Simulation summary

According to DFT-HSE06, wurtzite gallium(III) nitride ((11$\bar{2}$0) plane strained biaxially by +3%, remaining dimensions unchanged) has a calculated band gap of 2.62 eV. As measured, unstrained GaN (2H, P63mc) has a band gap of 3.39 eV (300 K). At the DFT-HSE06 level, MoVTe4 (P-6m2) (-1.5% uniaxial strain along [1-100]) shows a calculated band gap of 0.45 eV. At the TASK level, CdZn$_{7}$S$_{5}$Se$_{3}$ (P3m1, no. 156) shows a calculated band gap of 2.35 eV. According to DFT-r2SCAN, MgNi$_{2}$Al (P4/mmm, no. 123) (+2.25% uniaxial strain parallel to [110]) has a calculated band gap of 0.00 eV. At the DFT-PBEsol level, Ga$_{2}$AlNSb$_{2}$ (I$\bar{4}$m2, no. 119) shows a calculated band gap of 0.00 eV. According to HISS, Be$_{2}$SnGeP$_{2}$As$_{2}$ (C2, no. 5) has a calculated band gap of 1.67 eV. According to DSH, MgZnGeSiP$_{4}$ (I$\bar{4}$, no. 82) has a calculated band gap of 2.20 eV. According to DD-r2SCANH, Be$_{3}$CdS$_{2}$Se$_{2}$ (R3m, no. 160) (cell parameters taken from Be$_{3}$ZnS$_{2}$Se$_{2}$) has a calculated band gap of 2.47 eV. According to DFT-r2SCAN, defect chalcopyrite HgGa2S4 (I-4) has a calculated band gap of 2.05 eV. As measured, HgGa2S4 (I-4) has a band gap of 2.84 eV (single crystal, photoelectric measurements). At the DFT (LDA) level, SnGe3Se4 (Pm) shows a calculated band gap of 0.64 eV. At the PBEsol+SOC level, Fe7Al2 (P-3m1) (at 9 GPa) shows a calculated band gap of 0.00 eV. At the TPSS level, rutile-type iridium dioxide shows a calculated band gap of 0.00 eV. When it is measured, the band gap is 0 eV (rutile, metallic, no gap). According to DFT-HSE06, MgGeN2 (R3m) (+1% uniaxial strain along [0001], other dimensions held) has a calculated band gap of 1.48 eV. Measurements on MgGeN2 (Pna21) find a band gap of 4.28 eV (film, optical transmittance). At the HISS level, WCu$_{2}$Ni (I4/mmm, no. 139) shows a calculated band gap of 0.00 eV. At the DFT (LDA) level, TaCu$_{2}$In (Fm$\bar{3}$m, no. 225) (+3% biaxial strain parallel to (110)) shows a calculated band gap of 0.00 eV. At the DFT-HSE06 level, CdPbGeO$_{4}$ (Pmc2$_{1}$, no. 26) (+1.6% biaxial strain parallel to (100)) (remark: doubtful) shows a calculated band gap of 0.28 eV. At the DSH level, AlB$_{4}$N$_{5}$ (I$\bar{4}$, no. 82) (+1.5% biaxial strain parallel to (001)) shows a calculated band gap of 5.88 eV. According to optB88-vdW, CaLa2SnO (P4/mmm) has a calculated band gap of 0.00 eV. According to HSE12, Rh$_{3}$Zn (P4/mmm, no. 123) (cell parameters taken from Cu$_{3}$Zn) has a calculated band gap of 0.00 eV. At the DFT-PBEsol level, Ba$_{2}$RuAgC (P4/mmm, no. 123) shows a calculated band gap of 0.00 eV. According to TM, Zr$_{2}$RuIn (P4/mmm, no. 123) (P = 8 GPa) has a calculated band gap of 0.00 eV. According to DSH, Ba3Lu4O9 (R32) (+1.8% shear strain between [11-20] and [1-100]) has a calculated band gap of 6.03 eV. In the lab, unstrained Ba3Lu4O9 (R3) shows a band gap of 5.64 eV (powder, diffuse reflectance). At the DFT-HSE06 level, antifluorite dicalcium stannide (+2% uniaxial deformation along [001], cell otherwise fixed) shows a calculated band gap of 1.01 eV. In the lab, unstrained Ca2Sn (Pnma) shows a band gap of 0.9 eV (298 K, from conductivity slope or optical absorption edge, not stated which). At the MN15-L level, Ag$_{3}$VTe$_{4}$ (P$\bar{4}$3m, no. 215) shows a calculated band gap of 0.70 eV.